Simulation summary

- MgZn2Se3 (P3m1): TASK harmonic mean of the directional hole effective masses 0.431 m_0
- MgCdZnTe3 (P3m1), (0001) biaxial strain, ε = -0.5%: DFT (PBEsol) harmonic mean of the directional hole effective masses 0.215 m_0
- Zn4GeSiO8 (I-4), uniaxially strained by +2% along [110]: PBEsol+D3 (remark: doubtful) harmonic mean of the directional hole effective masses 3.229 m_0
- CdZnS2 (P3m1): DFT (PBEsol) harmonic mean of the directional hole effective masses 0.464 m_0
- Na6Cl5Br (Cmmm), (010) biaxial strain, ε = -0.5%: rev-vdW-DF2 harmonic mean of the directional hole effective masses 1.312 m_0
- Li6PAs (P-6m2): DFT (PBE) harmonic mean of the directional hole effective masses 0.519 m_0
- Ru2Si3 (Pbcn), +1.8% shear strain between [001] and [100]: DFT (PBEsol) harmonic mean of the directional hole effective masses 0.267 m_0, E_strained − E_unstrained 1.473 meV per atom, shear stress 1.902 GPa [expt.: unstrained Ru2Si3 (orthorhombic, Pbcn): hole mass = 7.5 m_e (Hall mobility and Seebeck)]
- wurtzite CdTe: r2SCAN meta-GGA harmonic mean of the directional hole effective masses 0.245 m_0, G_VRH 14.06 GPa, modulus of elasticity (Hill average) 37.82 GPa, elastic modulus C11 60.25 GPa, elastic modulus C12 33.35 GPa [expt.: CdTe (F-43m): hole mass = 0.72 m_e, shear modulus = 13.9 GPa (polycrystal); CdTe (zincblende, F-43m): Young's modulus = 37 GPa]
- WS2 (P63/mmc), (0001) biaxial strain, ε = +2.4%: GFN1-xTB (tight binding) harmonic mean of the directional hole effective masses 0.576 m_0, E_strained − E_unstrained 13.95 meV per atom, avg. in-plane stress (+ = tension) 5.250 GPa [expt.: WS2 (single layer, P63/mmc): hole mass = 0.4 m_e (monolayer, film, 110 K, ARPES)]
- Zn2SO4 (P2/c), (001) biaxial strain, ε = -1.5%: PBE+D3(BJ) harmonic mean of the directional hole effective masses 0.666 m_0, E_strained − E_unstrained 1.600 meV per atom, avg. in-plane stress (+ = tension) -1.149 GPa
- Sn3S4Se2, sheet: DFT (PBEsol) harmonic mean of the directional hole effective masses 0.473 m_0
- YGa2Al3N6 (Cm): DFT (PBEsol) harmonic mean of the directional hole effective masses 1.481 m_0
- Mg3Zn2O5 (R-3m), uniaxially strained by +3% along [0001]: DFT (PBE) harmonic mean of the directional hole effective masses 1.177 m_0, E_strained − E_unstrained 7.434 meV per atom, axial stress under uniaxial loading (tensile positive) 8.341 GPa
- GaAlP2 (P3m1), at 1.5 GPa: DFT (PBE) harmonic mean of the directional hole effective masses 0.324 m_0
- Pb3HfSn2O9 (Cmmm): DFT (PBEsol) (remark: doubtful) harmonic mean of the directional hole effective masses 0.566 m_0
- Al2ScInN4 (P2/m): DFT (PBEsol) (remark: doubtful) harmonic mean of the directional hole effective masses 0.556 m_0
- Sc3YGa2N6 (Cm), fixed Sc3YAl2N6 cell: DFT (PBEsol) harmonic mean of the directional hole effective masses 0.633 m_0
- Zn2GeSiN4 (Pc): DFT (PBEsol) harmonic mean of the directional hole effective masses 0.702 m_0
- YInGeSiO7 (P1): DFT (PBEsol) (remark: doubtful) harmonic mean of the directional hole effective masses 1.965 m_0
- tetragonal ZrOS, (001) biaxial strain, ε = -0.75%: DFT (PBE) harmonic mean of the directional hole effective masses 0.487 m_0, E_strained − E_unstrained 1.592 meV per atom, avg. in-plane stress (+ = tension) -2.364 GPa
- Cd3ZnSe4 (P3m1): DFT (PBEsol) harmonic mean of the directional hole effective masses 0.171 m_0
- GeSc3SbS7 (P3m1): r2SCAN meta-GGA harmonic mean of the directional hole effective masses 0.628 m_0
- Sr2HfTiO6 (Amm2), -0.75% biaxial strain in the (001) plane: r2SCAN meta-GGA (remark: doubtful) harmonic mean of the directional hole effective masses 1.300 m_0
- SnGeSi2O8 (P3), P = 6 GPa: PBEsol+D3(BJ) (remark: doubtful) harmonic mean of the directional hole effective masses 1.346 m_0